DFT results

- silver indium sulfide (AgInS2) (space group P3m1): PBEsol lattice parameter a 4.089 Å, c-axis length 6.661 Å, density 4.938 g/cm^3, mean NN distance 2.453 Å, shortest interatomic distance 2.393 Å [measured: AgInS2 (chalcopyrite, I-42d): density = 4.97 g/cm³]
- ordered Mo0.5W0.5S2 (space group C2/m), 2D sheet, 1 layer: AM05 theoretical Eg 1.82 eV [measured: Mo0.5W0.5S2 (alloy, P63/mmc): band gap = 2.2 eV (1 layer, 300 K, scanning tunnelling spectroscopy)]
- trigonal tellurium(0001) surface (space group P3221), 15.9 Å film: PBE (remark: doubtful: it includes the strain energy of another functional's geometry) surface energy σ 0.41 J/m^2
- HfCo2Si (space group P4/mmm), (110) surface, 7.9 Å film: PBE N(E) within ~0.2 eV of EF 0.649 states/eV per atom